First-principles data

Zr2Ti3Ge4 (P21/c), +0.8% biaxial strain in the (001) plane
functional: r2SCAN
theoretical band gap: 0.0 eV

SrCaF₄ (P4/mmm), under biaxial strain of -3% in the (001) plane
functional: r2SCAN+D4
theoretical band gap: 7.6 eV

NaCa₂Fe₂N₃ (Cc)
functional: PBEsol
theoretical band gap: 0.4 eV

VCr2CoRh4 (I4/mmm), at 1.5 GPa
functional: PBEsol
remark: doubtful
theoretical band gap: 0.0 eV

InGaN₂ (P3m1)
functional: LDA
theoretical band gap: 0.3 eV
experiment: In0.5Ga0.5N (alloy, wurtzite, P63mc): band gap = 1.75 eV (film, 295 K, optical absorption)

L12 TiRh₃
functional: LDA
theoretical band gap: 0.0 eV
experiment: band gap = 0 eV (a metal, no gap)

cubic ScN
functional: WC
theoretical band gap: 0.0 eV
experiment: band gap = 0.9 eV

CaPt₂Au₄ (I4/mmm), ε_[110] = -1.2%, uniaxial
functional: r2SCAN+SOC
theoretical band gap: 0.0 eV

CaIrFeP₂ (I-4m2)
functional: TM
theoretical band gap: 0.0 eV

CrRh₆Sn (P4/mmm)
functional: LDA
theoretical band gap: 0.0 eV

InGaNSb (Pmmm)
functional: HSE06
theoretical band gap: 0.0 eV

Ba₂ZnAl (Imm2), under biaxial strain of -2.25% in the (100) plane
functional: optB88-vdW
theoretical band gap: 0.0 eV

SnSTe (Pm), Pm order with 43% unlike pairs
functional: HSE06
theoretical band gap: 0.0 eV

Ac₂HfN₂S₂ (I4/mmm), ε_[001] = -1.5%, uniaxial
functional: DD-r2SCANH
theoretical band gap: 2.1 eV

Zr4VC3N2 (R-3m)
functional: r2SCAN
theoretical band gap: 0.0 eV

Cd₅SSeTe₃ (Cm)
functional: BEEF-vdW
theoretical band gap: 0.4 eV